Simulation summary

Compound  Symmetry  Functional  Remark  Result  observed
ZnBaF4  Cmc21  rVV10  -  theoretical VBM–CBM gap 4.41 eV  -
cubic TiSrO3  -  vdW-DF3-opt2  without LO-TO splitting  highest phonon wavenumber at q = 0 (without LO–TO splitting) 533 cm^-1  highest zone-centre phonon 546 cm⁻¹ (cubic perovskite, earlier experimental reports)
Sn3Sc5  P63/mcm  PET-MAD (a learned potential that was trained on r2SCAN), at its own relaxed structure and not DFT's  -  V/N 23.5 Å^3/atom  volume 22.85 Å³/atom (diffraction)
Heusler InTiPd2  -  r2SCAN0  -  spin magnetic moment μS on the titanium atom 0.98 μ_B  -